Within HISS, L21 AlCu2Mn is found to have a density of states N(E) averaged over approximately EF ± 0.2 eV of 0.262 states/eV per atom, a spin polarization ratio near the Fermi energy of -23.02 % and a maximum local spin moment of 4.414 Bohr magnetons. Experiment gives it an ordered moment of 3.7 μB (for Mn, 77 K, neutron diffraction).
Within PBEsol, Sn4GeSi3 (space group R3m) (+6.75% shear strain between [1-100] and [0001]) is found to have a density of states N(E) averaged over approximately EF ± 0.2 eV of 0.234 states/eV per atom, an E_strain of 9.800 meV per atom and a shear stress of 1.729 GPa.
Within MACE-MPA-0+D3(BJ) (machine-learned potential), orthorhombic Al2SiO5 (space group Cmcm) is found to have a ΔHf of -3.08 eV atom⁻¹. As measured, Al2SiO5 (sillimanite, Pnma) has a formation enthalpy of -619.8 kcal/mol (298 K).
Within mBEEF, tetragonal Nb3W4 (space group I4/mmm) is found to have a density of states N(E) averaged over approximately EF ± 0.2 eV of 0.461 states/eV per atom.